DFT results

| compound | symmetry | system | theory | remark | result | expt. |
|---|---|---|---|---|---|---|
| BiInSn2 | No. 122 | - | PBEsol | - | enthalpy of formation 0.12 eV atom⁻¹ | - |
| AuBrCsI2 | No. 139 | - | r2SCAN+rVV10 | - | modulus of rigidity 5 GPa; elastic modulus 14 GPa | - |
| Ca3GaLa3Si2 | No. 189 | - | r2SCAN+rVV10 | - | net magnetization 0.22 μB per atom | - |
| AuLa3O | No. 62 | - | r2SCAN | - | compression modulus 69 GPa | - |
| Pd3V | No. 221 | - | r2SCAN | - | compression modulus 185 GPa | Pd3V (I4/mmm): bulk modulus 180.3 GPa (ultrasonic sound velocities at 10 MHz) |
| La3OTl | No. 221 | - | r2SCAN+rVV10 | - | enthalpy of formation -1.58 eV atom⁻¹ | - |
| Mo3NaTe3 | No. 176 | (10-10) face | RPBE | relaxed again to a volume 10% larger than its try's | DFT (RPBE) adsorption energy for H* 0.76 eV | - |
| Th3Ge2 | P4/mbm | (310) surface | r2SCAN | - | γ_surf 1.34 J/m^2 | - |
| HfMn6Sn6 | No. 191 | - | r2SCAN | - | modulus of rigidity 52 GPa; elastic modulus 123 GPa | - |
| SrAl2O4 (strontium monoaluminate) | No. 5 | - | r2SCAN | - | hydrogenic donor binding energy 104.1 meV; donor Bohr radius 7.6 angstrom; static permittivity ε_s in the screened Coulomb potential of a point charge 10.0 | - |
| K3SnTe3 | No. 14 | - | r2SCAN+rVV10 | - | net magnetization 0.00 μB per atom | - |
| CsHg2 | No. 74 | - | r2SCAN+rVV10 | - | density 8.23 g/cm^3; energy relative to competing phases -20 meV/atom; cohesive energy (E_coh) 1.04 eV atom⁻¹; DOS at E_F 0.62 per eV per atom | - |
| BaP2 | No. 14 | - | HSE06 | - | calculated band gap E_g 1.14 eV | - |
| S4SiSr2 | No. 11 | (011) face | r2SCAN | - | γ_surf 0.33 J/m^2 | - |
| Bi2SiO5 (bismuth metasilicate) | No. 36 | Ti dopant on a Bi site (Ti_Bi) | the study of a defect (r2SCAN, against HSE06's band edges) | - | E_f(defect) at E_F = (E_V + E_C)/2 for the most favorable chemical potentials 1.67 eV | - |
| AuO32Zr15 | No. 121 | - | r2SCAN | - | density 6.34 g/cm^3; energy relative to competing phases 91 meV/atom; cohesive energy (E_coh) 7.17 eV atom⁻¹ | - |